Simulation summary

formula, symmetry, case, functional, remark, result, measured
HfCo2Si, P4/mmm, -, GGA-PBE, -, density of states N(E) averaged over approximately EF ± 0.2 eV 0.685 states/eV per atom, -
Ni4AgCuSn2, P4/mmm, +2.25% shear strain between [100] and [001], PET-OMAD-S (machine-learned potential), -, strain energy per atom 1.982 meV/atom; shearing stress 2.096 GPa, -
Fe2Si5, P4/mmm, (001)-plane biaxial strain: -1.5%, PET-OMAD-S (machine-learned potential), -, "strain energy per atom 6.537 meV/atom; average in-plane normal stress (+ tensile, − compressive) -5.600 GPa", -
TaW2CN2, P-6m2, -, GGA-PBEsol, -, frequency of the lowest Γ-point optical mode (negative values denote imaginary frequencies) 122.7 cm-1, -
Cd3Se2Te, Cmc2_1, uniaxial [100] strain of -2.4%, r2SCAN meta-GGA, -, "strain energy per atom 2.359 meV/atom; σ (uniaxial, tension positive) -1.028 GPa", -
SrZn2Ge2, I4/mmm, -, r2SCAN meta-GGA, -, a 4.386 Å; lattice parameter c 10.54 Å; ρ_calc 5.960 g/cm^3; avg. NN distance rNN 2.719 Å; min. Zn–1NN distance 2.583 Å; longest Zn–neighbour distance in the first coordination sphere 2.583 Å, "a = 4.391, c = 10.632 Å (powder XRD)"
CdHgSe2, Pmn21, -, PET-OMat-S (machine-learned potential), -, average volume per atom 30.4 Å³ per atom, -
InPd6Au, P4/mmm, -, GGA-PBE, -, density of states N(E) averaged over approximately EF ± 0.2 eV 0.912 states/eV per atom, -
Ga4ScAlN6, Cm, -, r2SCAN meta-GGA, -, a 11.78 Å; unit cell dimension b 3.221 Å; lattice parameter c 7.632 Å; ρ_calc 5.148 g/cm^3; avg. NN distance rNN 1.937 Å; β (conventional cell) 104.4 °, -
ordered LiTa0.5Nb0.5O3, R3, (0001)-plane biaxial strain: +2.4%, GGA-PBE, doubtful, reciprocal of the direction-averaged inverse hole effective mass 2.117 mₑ, -
zinc-blende AlP, -, "+2.25% shear, axes [110] and [001]", DFT-LDA, without LO-TO splitting, highest-frequency Γ mode without LO–TO splitting 443 cm-1, "unstrained AlP (zincblende, F-43m): zone-centre TO phonon 54.5 meV"
Cu2MgSnS4, P-3m1, -, SCAN, -, density of states N(E) averaged over approximately EF ± 0.2 eV 0.622 states/eV per atom, -
CoNi2Ge6, P-3m1, -, SevenNet-0 (machine-learned potential), -, frequency of the lowest Γ-point optical mode (negative values denote imaginary frequencies) 51.58 cm-1, -
ordered Ge0.625Si0.375, P3m1, -, GGA-PBE, doubtful: the gap is so narrow that the bands may be crossed or inverted, theoretical band gap 0.13 eV, -
SnGe2Te3, I4/mmm, -, SevenNet-0 (machine-learned potential), -, frequency of the lowest Γ-point optical mode (negative values denote imaginary frequencies) -82.06 cm-1, -
ordered TlGaS0.75Se1.25, P3m1, (0001)-plane biaxial strain: -2%, r2SCAN+D3(BJ), -, theoretical band gap 0.65 eV, -